Computed values

When ZnO (P63mc) is measured, the band gap is 3.4 eV. According to LDA, rock-salt ZnO (space group Fm-3m) has a calculated direct band gap of 2.886 eV.